Calculated properties

WC-type WN, (11-20) facet, t_film = 7.1 Å / PET-OMat-S (machine-learned potential) / surface energy γ 1.80 J m⁻²
alpha-quartz SiO₂ [#152] / Tersoff (force field) / atomic volume 13.7 Å^3/atom [experimental value: volume = 12.55 Å³/atom (diffraction)]
AuAg₆ [#148], (11-20) facet, t_film = 7.6 Å / PBEsol / surface energy γ 1.16 J m⁻²
delafossite CuInO₂ [#166], (10-10) facet, t_film = 3.8 Å / PBEsol / ⟨dNN⟩ 1.896 angstrom / slab thickness d between the centres of the outermost atoms 3.592 angstrom / closest atom–atom distance 1.792 angstrom
Ba₃ZrTi₂O₉ [#38], neutral Zr_Ti, 30-site supercell / r²SCAN / maximum change in position of a host atom 0.140 angstrom
Ga₃Al₃As₂Sb₄ [#1], Si_Sb (site 2 of 4), sublattice concentration 1/8 / LDA / calculated maximum gap around the Fermi energy 0.257 eV / calculated HOMO-LUMO gap 0.000 eV
InGa₃AlBP₆ [#1] / LDA / calculated maximum gap around the Fermi energy 1.133 eV / calculated HOMO-LUMO gap 1.133 eV
half-Heusler MnPtSn / r²SCAN / D(E) averaged from about 0.4 eV below to about 0.4 eV above EF 0.514 states/eV per atom / spin polarization near the Fermi level -18.96 % / maximum site-projected spin moment 4.073 μ_B [experimental value: ordered moment = 3.52 μB (cubic half-Heusler, for Mn, 2 K, powder neutron diffraction)]